compound & space group & system & functional & result & lab value \\
\hline
antifluorite K$_{2}$Se & Fm$\bar{3}$m & - & DFT (PBEsol) & computed energy band gap 2.10 eV & - \\
zinc-blende BP & F-43m & -3% biaxial strain in the (001) plane & DFT (PBEsol) & volume per atom 11.0 Å^3/atom & unstrained BP (F-43m): volume 11.68 Å³/atom (diffraction) \\